Compound; Space group; Case; measured; Functional; Heat of formation [eV/atom]
Li5Al3Mo2O10; Pc, monoclinic; -; -; r²SCAN+U; -2.6
Cu2NiSnS5; R3m, rhombohedral; -; -; DFT-r2SCAN; -0.3
PbSO4; Cmcm; -; PbSO4 (BaSO4 type, Pnma): formation enthalpy = -219.9 kcal/mol (298 K); DFT-PBE; -1.4
Cr2VO6; P42/mnm; -; -; DFT-r2SCAN; -2.4
MnGeP2; I-42d, tetragonal; -; -; DFT-HSE06; -0.3
BaZrF6; Fm-3m; -; -; DFT-HSE06; -4.0
BeTiO3; R-3c, rhombohedral; -; -; DFT-PBE; -2.8
Sr4FeO5; P21/m, monoclinic; -; -; r²SCAN+U; -2.7
CaCr2O4 spinel; -; -; CaCr2O4 (Pnma): formation enthalpy = -1830 kJ/mol (298 K, thermochemical tables); r²SCAN+U; -2.6
PH2F3; P1, triclinic; -; -; r²SCAN+D4; -1.7
BaAl2O4; R3, rhombohedral; -; BaAl2O4 (P63): formation enthalpy = -2324 kJ/mol (298 K, Kubaschewski's thermochemical tables); DFT-r2SCAN; -3.3
IrTeBr; P63mc, hexagonal; -; -; r²SCAN+D4; -0.3
Co3RhO4(OH)4; Pmc21; no spin; -; r²SCAN+U+rVV10; -1.1
TlAgTe2; I-4m2, tetragonal; -; formation enthalpy = -71.51 kJ/mol (298 K, EMF); DFT-PBE; -0.1
K2CuAs; Cmcm, orthorhombic; -; -; DFT-HSE06; -0.4
PbTa2O6; P4/mmm, tetragonal; no spin; -; DFT-r2SCAN; -2.7